Simulation summary

| formula | space group | theory | volume [Å³ per atom] | lab value |
|---|---|---|---|---|
| ytterbium monoxide (YbO) | Fm-3m | r²SCAN+D3(BJ)-ATM | 13.5 | volume = 14.35 Å³/atom (diffraction) |